Simulation summary

We ran PET-OMat-S (machine-learned potential) on half-Heusler ZrCoSb and found that its volume is 19 Å³ per atom.
We ran HSE06 on orthorhombic lanthanum scandium oxide (Pnma, no. 62) and found that its computed E_gap is 5.9 eV. When it is measured, the band gap is 6.0 eV (onset of optical conductivity).